Crystal & Space group & System & Theory & Remark & Result & observed \\
\hline
AlB2-type MnB2 & P6/mmm & +3.38% shear strain between [1-100] and [0001] & AM05 & - & density of states within about 0.4 eV of the Fermi level 0.278 states/eV per atom; largest spin moment on one atom 2.353 μB & unstrained MnB2 (P6/mmm): ordered moment 2.6 μB (for Mn, 77 K) \\
Cs2LiRuC6N6 & Fm-3m & - & AM05 & - & density of states within about 0.4 eV of the Fermi level 0.358 states/eV per atom; spin polarisation near the Fermi level -35.58 %; largest spin moment on one atom 0.566 μB & - \\
monoclinic SnIn$_7$Pt$_4$Rh$_2$ & Pm & -0.8% uniaxial strain along [100] & r2SCAN+SOC & - & density of states within about 0.4 eV of the Fermi level 0.461 states/eV per atom & - \\
Mg3WPd12 & P4/mmm & at 12 GPa & DFT-LDA & - & density of states within about 0.4 eV of the Fermi level 0.688 states/eV per atom & - \\
hexagonal molybdenum monocarbide & P6$_3$/mmc & on the lattice of MoN & r2SCAN meta-GGA & - & density of states within about 0.4 eV of the Fermi level 0.334 states/eV per atom; shear modulus (Hill average) 242.2 GPa; Young's modulus (Hill average) 608.9 GPa; Poisson's ratio (Hill average) 0.257; longitudinal speed of sound in a polycrystal 9.111 km/s; transverse speed of sound in a polycrystal 5.210 km/s & unstrained MoC (hexagonal): Poisson's ratio 0.204 \\
CoNiCl6 & P-31m & - & rev-vdW-DF2 & doubtful: the average over energy may be far from the value at the Fermi level itself, and can even change the other way & density of states within about 0.4 eV of the Fermi level 0.504 states/eV per atom & - \\
tetragonal uranium diantimonide & P4/nmm & +1.5% uniaxial strain along [100], other dimensions held & WC & - & density of states within about 0.4 eV of the Fermi level 2.183 states/eV per atom; largest spin moment on one atom 1.813 μB & unstrained USb2 (P4/nmm): ordered moment 1.9 μB (single crystal, for U, elastic neutron scattering) \\
trigonal WHf$_4$S$_4$Se$_6$ & P3m1 & - & vdW-DF-cx & doubtful: the average over energy may be far from the value at the Fermi level itself, and can even change the other way & density of states within about 0.4 eV of the Fermi level 0.224 states/eV per atom & - \\
Mo3AsP2 & R32 & R32 order with 42% unlike pairs & WC & - & density of states within about 0.4 eV of the Fermi level 0.435 states/eV per atom & - \\
Ni2Pd2Au3In2 & P-1 & P-1 order with 43% unlike pairs & HSE06 hybrid DFT & - & density of states within about 0.4 eV of the Fermi level 0.288 states/eV per atom & - \\
hexagonal CdSn$_4$Te$_5$ & P-6m2 & - & TASK & - & density of states within about 0.4 eV of the Fermi level 0.077 states/eV per atom & - \\
monoclinic Mo$_3$TaSe$_6$Te$_2$ & Cm & +1% uniaxial strain along [100] & r2SCAN meta-GGA & - & density of states within about 0.4 eV of the Fermi level 0.372 states/eV per atom & - \\
monoclinic Sn$_2$HfTiS$_8$ & P2/m & - & BEEF-vdW & - & density of states within about 0.4 eV of the Fermi level 0.179 states/eV per atom & - \\
tetragonal Sn$_2$Co$_4$CuMn & P4/mmm & +0.75% biaxial strain in the (001) plane & DFT (PBEsol) & - & density of states within about 0.4 eV of the Fermi level 0.942 states/eV per atom; spin polarisation near the Fermi level -17.14 %; largest spin moment on one atom 3.051 μB; energy relative to the unstrained cell 0.013 meV/atom; mean in-plane stress, positive in tension 0.185 GPa & - \\
rhombohedral NbTiC & R3m & on the lattice of HfTiC & r2SCAN meta-GGA & - & density of states within about 0.4 eV of the Fermi level 0.810 states/eV per atom & - \\
monoclinic Sn$_2$CuSb$_3$ & Cm & - & DFT-LDA & - & density of states within about 0.4 eV of the Fermi level 0.216 states/eV per atom & - \\